{"compound": "hexagonal Al6Cu3Sr2", "space_group": "P-62m, #189", "method": "PBEsol", "remark": "doubtful", "density of states within about 0.4 eV of the Fermi energy [states/eV per atom]": 0.427}
{"compound": "trigonal CsP2RbZn2(11-20) surface", "space_group": "P-3m1, #164", "system": "4.1 Å film", "method": "LDA", "theoretical bandgap [eV]": 1.1}
{"compound": "orthorhombic O6V2Zn", "space_group": "Amm2, #38", "measured": "O6V2Zn (C2/m): smallest direct gap = 2.6 eV (powder, diffuse reflectance)", "method": "PBEsol", "theoretical direct band gap [eV]": 1.528}
{"compound": "ScAgSe2", "space_group": "P-3m1", "system": "(10-10) surface, 6.7 Å film", "method": "LDA", "ionisation energy [eV]": 5.8}
{"compound": "trigonal As2HfNi2", "space_group": "P-3m1, #164", "method": "LDA", "remark": "doubtful: it includes the strain energy of another functional's geometry", "ΔEf [eV/atom]": -0.6}
{"compound": "tetragonal AlNbO6Sr2", "space_group": "I4/m, #87", "system": "neutral point defect O_i, 40-atom cell, from the pure elements", "method": "SevenNet-l3i5 (machine-learned potential)", "defect formation enthalpy ΔHf [eV]": 1.7}
{"compound": "tetragonal Hf3Mn2Pd(101) surface", "space_group": "P4/mmm, #123", "system": "9.0 Å film", "method": "HSE06", "density of states within about 0.2 eV of the Fermi energy [states/eV per atom]": 0.392, "spin polarization near the Fermi level [%]": -3.41, "maximum spin magnetic moment on a single atom [μB]": 4.507}
{"compound": "orthorhombic MgPd3", "space_group": "Fmmm, #69", "method": "PET-OMAD-S (machine-learned potential)", "incompressibility [GPa]": 156}